First-principles data

Q: What does WC give for Cu<sub>3</sub>NaS<sub>2</sub>Te<sub>2</sub>Zr [Cmm2] (remark: doubtful: it includes the strain energy of another functional's geometry)?
A: The formation energy from the elements is -0.6 eV per atom.

Task: estimate the DFT (PBEsol) result for palladium-site tin (SnPd) (site 2 of 2) in D022 Pd<sub>3</sub>Ta (site fraction 1/27).
Answer: ΔE<sub>sub</sub> 1.1 eV

Q: What does r2SCAN+D3(BJ)-ATM give for Ag<sub>11</sub>CuSbSn<sub>3</sub> [Pmm2]?
A: The density of states N(E) averaged over approximately E<sub>F</sub> ± 0.4 eV is 0.252 states/eV per atom.

Task: estimate the r2SCAN+rVV10+SOC result for tantalum-site chromium (CrTa) in 1T-S<sub>2</sub>Ta [P-3m1] (Cr doping level: 11.1%).
Answer: density of states N(E) averaged over approximately E<sub>F</sub> ± 0.4 eV 0.416 states/eV per atom, total magnetic moment per cell 2.44 Bohr magnetons, highest spin magnetic moment among all atomic sites 2.740 Bohr magnetons and maximum absolute local orbital moment 0.004 Bohr magnetons

Task: estimate the DFT (PBEsol) result for Bi substituting for Ge in Fe3Ge [Pm-3m] (1 in 8).
Answer: a-axis lattice constant 3.612 Å, ⟨d<sub>NN</sub>⟩ (dopant site, 12-fold coordination) 2.643 Å and per-atom volume change ΔV/V<sub>0</sub> 2.456 %

Q: What does r2SCAN+D3(BJ) give for titanium-site vanadium in ordered Hf<sub>0.25</sub>Zr<sub>0.5</sub>Ti<sub>0.25</sub>S<sub>2</sub> [P3m1] (site fraction 1/4)?
A: The a-axis lattice constant is 3.600 Å, the lattice constant c is 23.19 Å, the ⟨d<sub>NN</sub>⟩ (dopant site, 6-fold coordination) is 2.442 Å and the per-atom volume change ΔV/V<sub>0</sub> is -0.318 %.

Task: estimate the r2SCAN+rVV10 result for GaPd<sub>2</sub>Sr<sub>2</sub> [Immm].
Answer: density of states N(E) averaged over approximately E<sub>F</sub> ± 0.2 eV 0.460 states/eV per atom

Q: What does AM05 give for a neutral magnesium vacancy defect (VMg) (14-fold site) in AlMg<sub>3</sub>Sr<sub>4</sub> [P4/mmm] (relative to the pure elements, supercell of 32 atoms) (remark: doubtful: it includes the strain energy of another functional's geometry)?
A: The E<sub>f</sub> is 1.0 eV.

Q: What does HISS give for N<sub>2</sub>NaTa [I-42d]?
A: The calculated band gap is 4.3 eV.

Q: What does rVV10 give for a sheet of TiMoReS6 [Cm] (2 layers)?
A: The work function Φ is 5.6 eV.

Q: What does PBEsol+DMFT give for Fe<sub>3</sub>Pt [P6<sub>3</sub>/mmc]?
A: The maximum PM-phase persistent d-shell moment is 1.847 Bohr magnetons, the max. d-shell μ<sub>inst</sub> is 2.438 Bohr magnetons and the quasiparticle mass renormalization is 4.078.

Q: What does HSE06 hybrid DFT give for gallium-site nickel (NiGa) in GaS [R-3m] (site fraction 1/14) (remark: doubtful)?
A: The calculated widest band gap in the vicinity of the Fermi level is 0.955 eV.
In the lab, GaS (3-layer polytype, R-3m) shows a band gap of 2.55 eV (film, room-temperature photoluminescence).

Q: What does HSE06 hybrid DFT give for a neutral arsenic vacancy defect (VAs) in As<sub>2</sub>CuO<sub>2</sub>Y<sub>2</sub>Zn [P-4m2] (32 atoms/cell)?
A: The density of states N(E) averaged over approximately E<sub>F</sub> ± 0.4 eV is 0.163 states/eV per atom.

Q: What does BLYP give for the Cu<sub>2</sub>GaRhSc<sub>4</sub>(10-10) surface [R-3m] (film 6.6 angstroms in thickness)?
A: The density of states N(E) averaged over approximately E<sub>F</sub> ± 0.2 eV is 0.697 states/eV per atom.

Task: estimate the r2SCAN+D3(BJ)+SOC result for Ta4Pt [I4/m].
Answer: formation energy from the elements -0.3 eV per atom

Task: estimate the r2SCAN+D3(BJ) result for NbSeSi [P4/nmm].
Answer: density of states N(E) averaged over approximately E<sub>F</sub> ± 0.4 eV 0.398 states/eV per atom